crystal & space group & system & method & result & experiment \\
\hline
AlNiCl6 & C2/m, no. 12 & under biaxial strain of +1.5% in the (100) plane & PBEsol+SOC & calculated VBM–CBM gap 0.00 eV & - \\
Ga2Mn2Si & P-3m1, no. 164 & under biaxial strain of -2% in the (0001) plane & DFT (LDA) & mean atomic volume 12.9 Å³ per atom & - \\
L10 iron palladium & - & ↑↑↓ spin order & SCAN+rVV10 & DOS within ~0.4 eV of EF 0.891 states/eV per atom; spin polarization near EF -24.70 %; largest local magnetic moment (spin contribution) 3.217 μ_B; relative energy ΔE (FM start = 0) 240.3 meV per Fe atom & FePd (P4/mmm): ordered moment 3.01 μB (for Fe, extrapolated from room temperature to 0 K, by neutron diffraction) \\
Re3Se2Te4 & P-6m2, no. 187 & - & DFT-r2SCAN & total magnetic moment per atom 0.29 μ_B/atom & - \\
PtZnLu2O6 & C2/m, no. 12 & - & MACE-MPA-0 (machine-learned potential) & formation energy -2.34 eV atom⁻¹ & - \\
hafnium(II) oxide & I41md, no. 109 & - & MS2 & DOS within ~0.2 eV of EF 0.195 states/eV per atom; average Fermi velocity 2.180 10⁵ m/s & - \\
Mg2BeSeTe2 & Imm2, no. 44 & under biaxial strain of -2.4% in the (010) plane & DFT-HSE06 & unit-cell edge length a 4.066 Å; b-axis length 13.15 Å; c 5.910 Å; theoretical density 4.119 g cm⁻³; mean distance to the closest neighbouring atom 2.445 Å; shortest Te–X distance (X in the first shell) 2.432 Å & - \\
CdNaPS4 & I-4, no. 82 & - & DFT-HSE06 & calculated VBM–CBM gap 3.95 eV & - \\
FeMnCsO6 & P312, no. 149 & - & DFT-PBEsol & DOS within ~0.4 eV of EF 0.396 states/eV per atom; spin polarization near EF 30.29 %; largest local magnetic moment (spin contribution) 1.867 μ_B; total-energy difference E − E(ordered P-31m) -1.142 meV/atom & - \\
hexagonal niobium diboride & - & - & optB88-vdW & K0 283 GPa & - \\
Co4Pd4Pt5 & I4/m & - & PET-OMat-S (machine-learned potential) & lowest Γ-point phonon frequency excluding acoustic modes (imaginary reported as negative) 74.00 1/cm & - \\
calcium disulphide & P-3m1, no. 164 & - & r²SCAN+D3(BJ) & formation energy -0.85 eV atom⁻¹ & - \\
AlGa4InP6 & Pmm2, no. 25 & +2% strain applied along the [001] axis & DFT-HSE06 & mean atomic volume 21.4 Å³ per atom & - \\
Zn2OCl2 & Fddd, no. 70 & +0.5% strain applied along the [001] axis & DFT-r2SCAN & calculated lowest direct bandgap 2.991 eV & - \\
tantalum disilicide & Pnma, no. 62 & - & DFT-PBEsol & DOS within ~0.4 eV of EF 0.434 states/eV per atom & - \\
Zr5Si4 & R-3m, no. 166 & under biaxial strain of +1.5% in the (0001) plane & DFT-PBEsol & mean atomic volume 19.7 Å³ per atom & - \\